Task: estimate the r²SCAN result for FeNi5 (C2/m).
Answer: modulus of elasticity in shear 99 GPa and Young's modulus E 257 GPa

Q: What does r²SCAN give for orthorhombic FeAlTiO5 (iron aluminum titanium oxide) (Cmc21)?
A: The modulus of elasticity in shear is 86 GPa and the Young's modulus E is 225 GPa.

Task: estimate the r²SCAN result for tetragonal ordered Mg0.5Cd0.5Te (P-4m2).
Answer: modulus of elasticity in shear 14 GPa and Young's modulus E 37 GPa

Q: What does r²SCAN give for trigonal Li2ZrN2 (lithium zirconium nitride) (P-3m1)?
A: The modulus of elasticity in shear is 122 GPa and the Young's modulus E is 285 GPa.

Task: estimate the r2SCAN+rVV10 result for tetragonal ordered AlAs0.5P0.5 (P-4m2).
Answer: modulus of elasticity in shear 48 GPa and Young's modulus E 121 GPa

Task: estimate the PBEsol result for rhombohedral ZrNb2C2 (zirconium niobium carbide) (R-3m).
Answer: modulus of elasticity in shear 117 GPa and Young's modulus E 300 GPa

Task: estimate the r²SCAN result for zinc-blende HgSe (F-43m).
Answer: modulus of elasticity in shear 13.6 GPa and Young's modulus E 37.5 GPa
Experiment gives HgSe (F-43m) a shear modulus of 14.8 GPa (isotropic average of measured elastic constants).

Task: estimate the r2SCAN+rVV10 result for monoclinic Cs2TeSe4 (C2/m).
Answer: modulus of elasticity in shear 10 GPa and Young's modulus E 25 GPa

Task: estimate the r²SCAN result for cubic intermetallic Rh7Pt (Fm-3m).
Answer: modulus of elasticity in shear 153 GPa and Young's modulus E 389 GPa

Q: What does r2SCAN+rVV10 give for Te4O9 (R-3)?
A: The modulus of elasticity in shear is 30 GPa and the Young's modulus E is 76 GPa.

Task: estimate the r²SCAN result for alpha-B2O3.
Answer: modulus of elasticity in shear 50 GPa and Young's modulus E 114 GPa
Experimentally, B2O3 (amorphous) has a shear modulus of 6.9 GPa and a Young's modulus of 17 GPa.

Q: What does r²SCAN give for hexagonal EuZnSi (europium zinc silicide) (P63/mmc)?
A: The modulus of elasticity in shear is 48.3 GPa and the Young's modulus E is 114 GPa.

Task: estimate the r²SCAN result for tetragonal AcTaO4 (actinium tantalum oxide) (I41/a).
Answer: modulus of elasticity in shear 32 GPa and Young's modulus E 88 GPa

Task: estimate the r²SCAN result for nickelskutterudite (NiAs3).
Answer: modulus of elasticity in shear 57 GPa and Young's modulus E 145 GPa

Task: estimate the r²SCAN result for trigonal Co2Ga2Ge (cobalt gallium germanide) (P-3m1).
Answer: modulus of elasticity in shear 82 GPa and Young's modulus E 210 GPa

Q: What does r²SCAN give for tetragonal MgMn2S4 (magnesium manganese sulfide) (I41/amd)?
A: The modulus of elasticity in shear is 24 GPa and the Young's modulus E is 65 GPa.